Formula & Symmetry & Theory & Remark & Formation energy [eV/atom] & observed \\
\hline
Pt$_3$STe$_5$ & R3, No. 146 & rVV10 & - & -0.34 & - \\
CsRb2I3 & P-3m1 & PET-OMAD-S (machine-learned potential) & - & -1.62 & - \\
CrCu$_3$ & Pm$\bar{3}$m, No. 221 & DFT (PBEsol) & not the ground state & 0.29 & - \\
Hf$_2$ZrInC & P4/mmm, No. 123 & PET-OMat-S (machine-learned potential) & - & -0.52 & - \\
Na$_7$BiO$_6$ & R3, No. 146 & MACE-MPA-0 (machine-learned potential) & - & -1.41 & - \\
Mg4HfGeO8 & F-43m & DFT (r2SCAN) & - & -2.90 & - \\
V4GaGe & P4/mmm & AM05 & - & -0.31 & - \\
Mg$_6$Hf$_2$ZrIn$_3$ & C2/m, No. 12 & DFT (PBEsol) & - & -0.15 & - \\
LiAg$_3$Ge$_2$O$_6$ & P2$_1$, No. 4 & r2SCAN+D3(BJ) & - & -1.25 & - \\
Pb$_3$Ge$_2$Sn & P3m1, No. 156 & DFT (r2SCAN) & - & 0.24 & - \\
KLi2F3 & I4/mmm & r2SCAN+D3(BJ) & - & -3.12 & - \\
Ag$_2$CaO$_4$ & I4$_1$/a, No. 88 & DFT (PBEsol) & - & -1.05 & - \\
BaAg$_2$Te$_2$ & P$\bar{3}$m1, No. 164 & WC & - & -0.68 & - \\
Sr2LaNbO6 & R-3 & DFT (r2SCAN) & - & -3.28 & - \\
Al$_2$Ga$_4$PAs$_5$ & Pmm2, No. 25 & DFT (PBEsol) & - & -0.37 & - \\
W$_2$IrRh & Cmmm, No. 65 & DFT (PBEsol) & - & -0.25 & - \\
Co$_2$CuAl & Fm$\bar{3}$m, No. 225 & MACE-MPA-0 (machine-learned potential) & - & -0.16 & - \\
ScSnTe$_3$ & P$\bar{3}$1m, No. 162 & rVV10 & - & -0.61 & - \\
Co$_2$Al$_2$Ge & P$\bar{3}$m1, No. 164 & hybrid DFT (HSE06) & - & -0.20 & - \\
Al$_3$GaGeAs$_2$Se & Cm, No. 8 & r2SCAN+D3(BJ)-ATM+SOC & doubtful: it includes the strain energy of another functional's geometry & -0.48 & - \\
MnCr2Te4 & P-1 & DFT (r2SCAN) & - & -0.48 & - \\
HfTiZnIn & P4mm, No. 99 & DFT-LDA & - & -0.23 & - \\
Al$_3$P$_2$N & I$\bar{4}$m2, No. 119 & DFT-LDA & - & -0.78 & - \\
platinum monogermanide (PtGe) & P4/nmm, No. 129 & hybrid DFT (HSE06) & doubtful: it includes the strain energy of another functional's geometry & -0.51 & PtGe (Pnma): formation enthalpy -91 kJ/mol (by direct synthesis calorimetry) \\
VTiSiC$_3$ & P3m1, No. 156 & RPA@PBEsol & doubtful: it includes the strain energy of another functional's geometry & 0.01 & - \\
Al$_3$B$_2$P$_3$Sb$_2$ & R3m, No. 160 & optB86b-vdW & doubtful: it includes the strain energy of another functional's geometry & -0.05 & - \\
ScAsS4 & P-1 & r2SCAN+D3(BJ) & - & -0.98 & - \\
CaAs$_2$O$_6$ & P$\bar{3}$1m, No. 162 & MS2 & doubtful: it includes the strain energy of another functional's geometry & -1.83 & - \\
Ba2BN2Br & R-3m & DFT (r2SCAN) & - & -1.66 & - \\
Sr$_2$Nb$_2$Se$_7$ & Cmc2$_1$, No. 36 & DFT (PBEsol) & - & -1.06 & - \\
BaSrLu$_2$Se$_6$ & Cm, No. 8 & MACE-MPA-0+D3(BJ) (machine-learned potential) & - & -1.71 & - \\
AsP$_5$ & Cm, No. 8 & vdW-DF3-opt2 & - & 0.03 & - \\